Calculated properties

crystal	space group	functional	formation energy [eV per atom]	experiment
orthorhombic intermetallic Pd2Ga	#62	vdW-DF2	-0.5	formation enthalpy = -193 kJ/mol (give or take 0.021, by high-temperature direct synthesis calorimetry)
tetragonal yttrium iron boride (Y2Fe14B)	#136	r²SCANh	-0.1	-